DFT results

Q: What does r2SCAN give for Mo4W3Ta (Pmmm, #47) ((100) biaxial strain, ε = -0.75%)?
A: The lowest ω_opt(Γ) (< 0 if imaginary) is 100.8 1/cm.

Q: What does r2SCAN give for PbCuSr (I41md, #109) (in the SrCuGe lattice)?
A: The lowest ω_opt(Γ) (< 0 if imaginary) is 53.54 1/cm.

Q: What does PBEsol+D3(BJ) give for CsKCaH4 (I4mm)?
A: The lowest ω_opt(Γ) (< 0 if imaginary) is 66.12 1/cm, the relative permittivity ε_r (electronic contribution, averaged over directions) is 3.325, the direction-averaged n(0) is 1.824 and the refractive index difference n_e − n_o is -0.016.

Task: estimate the r2SCAN result for WScN3 (Pmc21, #26).
Answer: lowest ω_opt(Γ) (< 0 if imaginary) 89.30 1/cm, relative permittivity ε_r (electronic contribution, averaged over directions) 9.203 and direction-averaged n(0) 3.034

Task: estimate the PET-OMat-S (machine-learned potential) result for ZnAg2SiTe4 (I-4, #82).
Answer: lowest ω_opt(Γ) (< 0 if imaginary) 26.69 1/cm

When unstrained Ga2Ru (Fddd) is measured, the thermal conductivity is 7 W/(m K) (polycrystal, 95% dense, 295 K, laser flash).
Task: estimate the PBEsol result for Ga2Ru (Fddd, #70) ((100) biaxial strain, ε = -2%).
Answer: lowest ω_opt(Γ) (< 0 if imaginary) 67.64 1/cm, lattice thermal conductivity (κ_xx + κ_yy + κ_zz)/3 at room temperature 9.817 W/m-K and Tr(κ_L)/3 at room temperature with zero isotopic mass variance 10.10 W/m-K

Task: estimate the LDA result for RbKBr2 (R-3m).
Answer: lowest ω_opt(Γ) (< 0 if imaginary) 77.97 1/cm, relative permittivity ε_r (electronic contribution, averaged over directions) 2.749, direction-averaged n(0) 1.658 and refractive index difference n_e − n_o 0.002

Q: What does HSE06 give for InNb2 (I4/mmm, #139)?
A: The lowest ω_opt(Γ) (< 0 if imaginary) is 153.4 1/cm.